wurtzite CdS
functional: B3LYP
theoretical energy gap: 2.3 eV
observed: band gap 2.42 eV (bulk)

CaV2O6 in C2/m, on the r2SCAN structure
functional: GLLB-SC
theoretical energy gap: 4.6 eV

DyO4V in I4_1/amd
functional: r2SCAN
remark: 4f levels left out
theoretical energy gap: 3.3 eV
observed: optical gap 3.72 eV (roughly, at an unstated temperature, by diffuse reflectance, on a polycrystal)

AgBiP2Se6 in R-3, on the r2SCAN+rVV10 structure
functional: evGW0
theoretical energy gap: 2.3 eV
observed: band gap 1.6 eV (an indirect gap, at 20 K, by optical transmission, on a thin flake)

α-CoI2, on the r2SCAN+U+rVV10 structure
functional: B3LYP
remark: it relaxed far from the starting structure
theoretical energy gap: 2.7 eV

marshite (CuI), on the r2SCAN+rVV10 structure
functional: HSE06
theoretical energy gap: 2.7 eV
observed: band gap 3.1 eV (zincblende)

HoNiSb in F-43m, on the r2SCAN structure
functional: B3LYP
remark: 4f levels left out
theoretical energy gap: 0.9 eV
observed: band gap 0.15 eV (thermal activation gap)

HgIn2Te4 in I-42m
functional: HSE06+D3
theoretical energy gap: 1.3 eV
observed: band gap 0.9 eV (defect stannite, single crystal, 300 K, direct, E perpendicular to c, electroreflectance)

Ba3Gd2P4S16 in Pbcn
functional: HSEsol
theoretical energy gap: 3.4 eV

rutile TiO2 in P42/mnm
functional: AM05
theoretical energy gap: 1.9 eV
observed: band gap 3.0 eV (rutile, bulk)

AsNaS2 in P2_1/c, on the r2SCAN structure
functional: DD-RSH-CAM with spin-orbit coupling
theoretical energy gap: 2.5 eV
observed: band gap 2.23 eV

I4SeTl6 in P4/mnc
functional: r2SCAN
theoretical energy gap: 1.9 eV
observed: band gap 1.86 eV

Na2In2SiS6 in Cc
functional: HSE06
theoretical energy gap: 3.5 eV
observed: band gap 3.27 eV (monoclinic)

NaCl-type NNd
functional: B3LYP
remark: 4f levels left out
theoretical energy gap: 1.1 eV

rhombohedral S
functional: B3LYP
remark: it relaxed far from the starting structure
theoretical energy gap: 4.4 eV
observed: S (orthorhombic, Fddd): band gap 2.6 eV

CdSiP2 in I-42d, on the r2SCAN structure
functional: DD-RSH-CAM with spin-orbit coupling
theoretical energy gap: 2.0 eV
observed: band gap 2.2 eV (chalcopyrite, 298 K)

diopside (CaMgSi2O6) in C2/c
functional: AM05
theoretical energy gap: 5.1 eV

rocksalt MgS in Fm-3m
functional: HSE06+D3
theoretical energy gap: 3.9 eV

OsO4 in C2/c
functional: HSE06
theoretical energy gap: 5.2 eV

γ-N4Si3, on the r2SCAN structure
functional: HSE06 with spin-orbit coupling
theoretical energy gap: 4.8 eV
observed: band gap 5.05 eV (γ, spinel)

demicheleite-(I) (BiIS) in Pnma, on the r2SCAN+rVV10 structure
functional: G0W0@HSE06
theoretical energy gap: 2.8 eV
observed: band gap 1.59 eV

La2O2Te in I4/mmm
functional: MS2
theoretical energy gap: 2.3 eV

AlVTe2O8 in P21/c, on the r2SCAN+rVV10 structure
functional: PBE0
theoretical energy gap: 4.7 eV
observed: band gap 2.9 eV (UV-vis diffuse reflectance)

B8Na2O13 in P2_1/c
functional: BLYP
theoretical energy gap: 5.3 eV